DFT results

With PBE, we obtain for a 2D form of CaHBr a computed smallest valence-to-conduction band gap at the same k-point of 4.487 eV. Calculations on Ir2GdKSe6 [P4/mmm] (+1.2% biaxial strain parallel to (001)) with PET-OMat-S (machine-learned potential) yield a cell volume per atom of 24.1 Å³ per atom. With r2SCAN, we obtain for MnGa [Pm-3m] (remark: not the ground state) a density of electronic states g(E) within roughly 0.4 eV on either side of the Fermi level of 0.628 states/eV per atom and a maximum site-projected spin moment of 3.501 μ_B. With PBE0@PBE, we obtain for MgZnO2 [R-3m] (-3% biaxial strain in the (0001) plane) a computed smallest valence-to-conduction band gap at the same k-point of 5.780 eV. In the lab, MgZnO2 (alloy, P63mc) shows a band gap of 4.5 eV (film). With PBE0+D3(BJ)-ATM, we obtain for In2Sc2YN5 [C2/m] a computed bandgap of 3.26 eV. With PBE+D3(BJ), we obtain for CdS [P63mc] a computed smallest valence-to-conduction band gap at the same k-point of 1.073 eV. Measurements on CdS (sphalerite, F-43m) find a band gap of 2.42 eV (298 K). Calculations on AuBr [P42/ncm] (+1.6% biaxial strain parallel to (001)) with SevenNet-0+D3(BJ) (machine-learned potential) yield a strain energy of 1.344 meV per atom and an average in-plane stress (tensile positive) of 0.458 GPa. With PBEsol, we obtain for Sn2GeSiO8 [P2/m] a computed bandgap of 1.46 eV. With PBE, we obtain for SrKCO3F [P-6m2] an effective mass of electrons of 0.61 m_0. Calculations on Li2HfMoO6 [R3] (+1.6% biaxial strain in the (0001) plane, other dimensions held) with PBEsol yield an average nearest-neighbor distance of 1.946 Å, a d_min(O–first shell) of 1.830 Å and a largest O–ligand distance in the first coordination shell of 2.112 Å. With LDA, we obtain for TaNbGe2 [P4/mmm] a cell volume per atom of 17.4 Å³ per atom. With LDA, we obtain for wurtzite GaAs [P63mc] (remark: without LO-TO splitting) a highest-frequency Γ mode without LO–TO splitting of 275 cm-1. In the lab, GaAs (P63mc) shows a highest zone-centre phonon of 267 cm⁻¹ (nanostructure, Raman scattering at room temperature). With PBEsol, we obtain for TiSiO4 [P2] (uniaxial strain ε = +0.8% along [010]) a strain energy of -0.018 meV per atom and a σ_uniaxial (tensile > 0) of 0.248 GPa. Calculations on NiCoRu2 [P4/mmm] (using the Fe2CoNi cell parameters) with rSCAN yield a density of electronic states g(E) within roughly 0.2 eV on either side of the Fermi level of 0.764 states/eV per atom, a spin polarization near the Fermi level of -0.01 % and a maximum site-projected spin moment of 1.928 μ_B. With HSE06@PBE, we obtain for HfMgN2 [I-42d] a computed bandgap of 3.70 eV. Calculations on TiLaO2S [P4/mmm] with PBEsol yield a density of electronic states g(E) within roughly 0.2 eV on either side of the Fermi level of 0.387 states/eV per atom.